Simulation summary

Compound & Space group & System & Theory & Remark & Result & observed \\
\hline
cotunnite (PbCl₂) & No. 62 & +1.2% biaxial strain in the (010) plane & DFT-PBEsol & - & minimum optical phonon frequency ω_min at the Γ point (imaginary modes negative) 21.93 cm-1; ⟨ε_∞⟩ 5.137; directionally averaged long-wavelength refractive index 2.266 & unstrained PbCl2 (Pnma): electronic permittivity 4.5 (square of refractive index); unstrained PbCl2 (cotunnite, Pnma): refractive index 2.2172 (at 589 nm, anisotropic crystal) \\
AlCu₂Ag₂ & No. 160 & +1.6% biaxial strain in the (0001) plane, other dimensions held & DFT-PBEsol & - & DOS near E_F (about ±0.2 eV) 0.308 states/eV per atom; energy relative to the unstrained structure 5.940 meV/atom; average in-plane stress (σ_xx + σ_yy)/2 (tensile > 0) 4.176 GPa & - \\
TiNbCl6 & Fm-3m & at 1 GPa & WC & - & DOS near E_F (about ±0.2 eV) 0.586 states/eV per atom & - \\
Mg₂GeSiO₆ & No. 9 & +2.4% biaxial strain in the (010) plane & DFT-PBEsol & - & maximum first-shell bond length around magnesium 2.512 angstrom; strain component in the direction normal to (010) -1.860 % & - \\
Sn₂Au₃Pd₃ & No. 38 & - & r²SCAN+rVV10 & - & DOS near E_F (about ±0.2 eV) 0.418 states/eV per atom & - \\
AlMnHg₂O₅ & No. 46 & - & PBE+U & - & largest single-site spin moment (m_max) 4.000 μ_B & - \\
GaCuC & No. 216 & - & PET-OMAD-S (machine-learned potential) & - & average volume per atom 11.0 Å³ per atom & - \\
KTaO3 & Pm-3m & +1.6% biaxial strain in the (001) plane & DFT-PBE & - & average volume per atom 13.2 Å³ per atom & unstrained KTaO3 (Pm-3m): volume 12.69 Å³/atom (298 K, diffraction) \\
ordered HgSe₀.₅Te₀.₅ & No. 115 & +5.4% shear strain between [110] and [001] & DFT-PBEsol & - & energy relative to the unstrained structure 5.428 meV/atom; tangential stress 1.003 GPa & - \\
ordered Hf₀.₇₅Zr₀.₂₅O₂ & No. 1 & - & DFT-PBEsol & - & maximum first-shell bond length around hafnium 2.223 angstrom & - \\
Zn₂Ga₂InAlO₈ & No. 6 & -0.5% uniaxial strain along [100] & DFT-PBEsol & - & lattice parameter a 5.574 angstrom; lattice parameter b 3.217 angstrom; c lattice constant 8.738 angstrom; ρ_calc 5.849 g/cc; average distance from each atom to its closest neighbor 1.938 angstrom; minimum first-shell coordination distance d_min of O 1.849 angstrom & - \\
Mn₃CoLi₂O₈ & No. 160 & -0.5% biaxial strain in the (0001) plane & BLYP+U & - & largest single-site spin moment (m_max) 2.960 μ_B & - \\
Sn₂Mn₃V₃ & No. 38 & -0.8% biaxial strain in the (001) plane & DFT-PBEsol & - & DOS near E_F (about ±0.2 eV) 0.895 states/eV per atom; near-E_F spin polarization 25.63 %; largest single-site spin moment (m_max) 1.431 μ_B; energy relative to the unstrained structure 1.358 meV/atom; average in-plane stress (σ_xx + σ_yy)/2 (tensile > 0) -1.829 GPa & - \\
MoWO5 & Amm2 & - & PET-OMat-S (machine-learned potential) & - & G_Hill 77.02 GPa; Hill Young's modulus E_H 201.6 GPa & - \\
B₂CoNi & No. 123 & - & DFT-PBE & - & Drude plasma frequency for light polarized along c 5.431 eV; mean ρ_0 × λ over crystal directions 7.528 10⁻¹⁶ Ω m²; product of resistivity and electron mean free path in the ab plane 6.761 10⁻¹⁶ Ω m²; ρ_0λ along c 9.740 10⁻¹⁶ Ω m² & - \\
NiPtRu₂ & No. 12 & on the lattice of Fe2PtNi & DFT-PBE & - & average distance from each atom to its closest neighbor 2.562 angstrom; avg. NN distance at the Ru site (12 neighbors) 2.624 angstrom & - \\
FePdCo2 & I4/mmm & +1.2% biaxial strain in the (001) plane & DFT (r2SCAN) & - & computed bandgap energy 0.00 eV & - \\
AuInTe2 & P3m1 & - & DFT-PBE & - & enthalpy of formation -0.21 eV/atom & - \\
ordered W₀.₂₅Mo₀.₇₅Te₂ & No. 44 & at 3 GPa & r²SCAN+rVV10 & doubtful & electron band mass 0.44 m₀ & - \\
CePO₄ & No. 180 & - & PET-OMat-S (machine-learned potential) & - & average volume per atom 16.3 Å³ per atom & CePO4 (P21/c): volume 12.50 Å³/atom (diffraction) \\
Au₂Ge₂S₅ & No. 164 & - & PET-OMat-S (machine-learned potential) & - & minimum optical phonon frequency ω_min at the Γ point (imaginary modes negative) -113.7 cm-1 & - \\
InGa2As2Sb & Imm2 & -2% biaxial strain in the (001) plane & PET-OMat-S (machine-learned potential) & - & minimum optical phonon frequency ω_min at the Γ point (imaginary modes negative) 47.56 cm-1 & - \\
InGaN2 & P3m1 & -3% biaxial strain in the (11-20) plane & DFT (r2SCAN) & - & average volume per atom 13.1 Å³ per atom & - \\
AlB₃N₄ & No. 25 & - & DFT (LDA) & - & average volume per atom 9.7 Å³ per atom & - \\
ordered Al₀.₇₅In₀.₂₅As & No. 215 & +0.5% uniaxial strain along [110] & DFT-PBE & without LO-TO splitting & ω_max(Γ) 351 cm-1 & - \\
AlCuAsCl & No. 160 & +2.4% biaxial strain in the (0001) plane & HSE03 & - & computed direct gap E_g,dir 2.191 eV & - \\
VMo2Si6 & Fmmm & - & SevenNet-l3i5 (machine-learned potential) & - & minimum optical phonon frequency ω_min at the Γ point (imaginary modes negative) 81.24 cm-1 & - \\
Al₂Zn₂Na & No. 139 & - & PET-OMat-S (machine-learned potential) & - & elastic stiffness c11 35.43 GPa; elastic stiffness c12 46.95 GPa; elastic stiffness c13 34.01 GPa; elastic stiffness c33 98.11 GPa; elastic stiffness c44 25.08 GPa & - \\
Ga₃InSe₃S & No. 156 & - & PET-OMat-S+D3(BJ) (machine-learned potential) & without LO-TO splitting & ω_max(Γ) 310 cm-1 & - \\
Ni₇Pt₂Fe₂Mn & No. 47 & - & revPBE & doubtful: it includes the strain energy of another functional's geometry & enthalpy of formation -0.18 eV/atom & - \\
ordered Hf₀.₅Zr₀.₅N & No. 123 & - & PET-OMAD-S (machine-learned potential) & - & minimum optical phonon frequency ω_min at the Γ point (imaginary modes negative) 172.0 cm-1 & - \\
spinel Cr₂CoO₄ & - & - & DFT-PBEsol & - & average volume per atom 10.0 Å³ per atom & volume 10.34 Å³/atom (diffraction) \\